DFT results

## SnGeSi14 [Cm, No. 8]
DFT (r2SCAN) results
V/N: 21.0 Å³/atom

## Ni [Fm-3m], (111) surface, 8.0 Å film
DFT-PBE results
magnetic moment per atom: 0.64 μB per atom

## cuprite cuprous oxide, (1 1 1) slab, 7.3 Å thick film
DFT (LDA) results
electron affinity (EA): 4.21 eV
experiment: Cu2O (cuprite, Pn-3m): electron affinity = 3.2 eV

## Sb4S3Te3 [Cm, No. 8], neutral missing S atom (site 2 of 3), 30-atom host supercell
HSE06@PBE results
remark: doubtful: the step to a band edge, which was taken from another method's bands, may not hold here
calculated largest gap near E_F: 0.279 eV
calculated energy gap between occupied and unoccupied states: 0.279 eV

## silver [Fm-3m, No. 225], (0 0 1) slab, 12.2 Å thick film
LDA (VWN) results
remark: doubtful: it includes the strain energy of another functional's geometry
E_surf: 1.28 J m⁻²
experiment: Ag (Fm-3m): mean surface energy = 1.12 J/m² (at the melting point)

## SnSSe [P-3m1], sheet, 1 layer
WC results
calculated lowest direct bandgap: 1.312 eV

## R-Nb2O5 [C2/m]
DFT-PBE results
unit cell dimension a: 12.90 Å
lattice constant b: 3.835 Å
lattice constant c: 4.036 Å
calculated density: 4.421 g/cm³
mean nearest-neighbour distance: 1.848 Å
∠(a, c) of the conventional cell: 90.67 deg
experiment: Nb2O5 (phase not stated): density = 4.548 g/cm³ (293 K)

## ilmenite sodium antimonate [R-3, No. 148], (11-20) slab, 5.3 Å thick film
optB88-vdW results
IP: 6.99 eV

## Ge3Si [P-6m2], In substituting for Ge (site 1 of 3), 1 in 24
DFT (LDA) results
calculated energy gap between occupied and unoccupied states: 0.000 eV

## rutile titanium dioxide, (1 0 0) slab, 11.5 Å thick film
RPBE results
IP: 7.51 eV
experiment: TiO2 (P42/mnm): ionisation energy = 7.67 eV (single crystal, (110) face, UPS work function plus XPS valence-band edge)

## α-calcium pentafluoroaluminate, substitutional Pb impurity at the Al site, 1 out of 4
DFT-PBE results
ΔE_sub: 7.09 eV

## CaCd2P2 [P-3m1, No. 164], (11-20) slab, 6.5 Å thick film
DFT-PBE results
IP: 4.50 eV